Computed values

strontium titanium zirconium oxide (Sr$_3$Ti$_2$ZrO$_9$) (P-3m1, no. 164); HSE06; average volume per atom: 12.6 Å^3/atom
NbPtAl (F-43m); HSE12; average volume per atom: 18.0 Å^3/atom
actinium aluminum fluoride (AcAlF$_6$) (R-3m, no. 166), at 8 GPa; r²SCAN; average volume per atom: 11.5 Å^3/atom
tin silicide (SnSi$_2$) (Imm2, no. 44); PET-MAD-S 1.6 (machine-learned potential); average volume per atom: 24.7 Å^3/atom
LuIr intermetallic (P6$_3$/mmc, no. 194), +1.2% uniaxial strain along [0001]; PBEsol; average volume per atom: 21.1 Å^3/atom [measured: unstrained LuIr (Pm-3m): volume = 18.46 Å³/atom (diffraction)]
wurtzite CdTe (P6$_3$mc, no. 186); PET-MAD-S 1.6 (machine-learned potential); average volume per atom: 35.2 Å^3/atom [measured: CdTe (F-43m): volume = 34.01 Å³/atom (diffraction)]
AuAgCu intermetallic (Imm2, no. 44); r²SCAN; average volume per atom: 15.5 Å^3/atom
nickel gold silicide (Ni$_2$AuSi) (P4/mmm, no. 123); LDA; average volume per atom: 12.1 Å^3/atom
Ti2Nb2CN3 (Imm2); PET-OMat-S (machine-learned potential); average volume per atom: 10.5 Å^3/atom
AlB2-type NbB$_2$; PBEsol; average volume per atom: 9.1 Å^3/atom
ScSr$_2$PO$_6$ (Fm-3m, no. 225); MACE-MPA-0 (machine-learned potential); average volume per atom: 11.3 Å^3/atom
LiSi$_2$P$_3$ (Imm2, no. 44); SCAN+rVV10; average volume per atom: 18.7 Å^3/atom
D03-ordered AlFe$_3$, +1.2% biaxial strain in the (111) plane; PBEsol; average volume per atom: 11.6 Å^3/atom
Ga$_2$GeSe (I-42d, no. 122), at 8 GPa; r²SCAN; average volume per atom: 21.4 Å^3/atom
In2Al5As4Bi3 (R3m); r²SCAN+SOC; average volume per atom: 28.2 Å^3/atom
RhPt intermetallic (R-3m, no. 166); r²SCAN; average volume per atom: 14.5 Å^3/atom
Sr6AsN (C2/m); r²SCAN; average volume per atom: 40.0 Å^3/atom
ordered Sn$_{0.1}$Ge$_{0.3}$Si$_{0.6}$ (I-4m2, no. 119), -1% uniaxial strain along [110]; PBE0; average volume per atom: 22.0 Å^3/atom
AlLiSe₂ (I4/mcm, No. 140); optB88-vdW; average volume per atom: 21.8 Å^3/atom
Ga$_3$P$_2$As (C222, no. 21); PET-OMAD-S+D3(BJ) (machine-learned potential); average volume per atom: 20.3 Å^3/atom
Ba$_3$O$_2$Te (P-3m1, no. 164); HSE06; average volume per atom: 27.1 Å^3/atom
D023 InPd$_3$; MACE-MPA-0 (machine-learned potential); average volume per atom: 16.6 Å^3/atom
MgCdGe$_2$Bi$_4$ (I-4, no. 82); PET-OMat-S (machine-learned potential); average volume per atom: 36.2 Å^3/atom
HfO2 (P42/nmc), -1% uniaxial strain along [110]; r²SCAN; average volume per atom: 11.0 Å^3/atom [measured: unstrained HfO2 (P21/c): volume = 11.53 Å³/atom (diffraction)]
NiSrSeO$_6$ (P312, no. 149), at 2 GPa; PBEsol; average volume per atom: 12.1 Å^3/atom
potassium palladium hydride (KPd$_2$H) (Fd-3m, no. 227); MACE-MPA-0 (machine-learned potential); average volume per atom: 17.7 Å^3/atom
rocksalt AlAs; PBEsol; average volume per atom: 18.1 Å^3/atom [measured: AlAs (F-43m): volume = 22.67 Å³/atom (diffraction)]
K$_3$H$_2$Br (P-3m1, no. 164); LDA; average volume per atom: 24.7 Å^3/atom
hafnium nickel germanide (Hf$_6$NiGe$_2$) (P-62m, no. 189), -1% uniaxial strain along [0001]; PET-OMAD-S (machine-learned potential); average volume per atom: 18.5 Å^3/atom
AuCu$_2$Zn intermetallic (P4/mmm, no. 123); PET-OMat-S (machine-learned potential); average volume per atom: 14.0 Å^3/atom
cesium calcium telluride (Cs$_2$CaTe$_2$) (Ibam, no. 72); PBEsol; average volume per atom: 48.2 Å^3/atom
Hf$_6$PtAl$_2$ intermetallic (P-62m, no. 189); HISS; average volume per atom: 20.2 Å^3/atom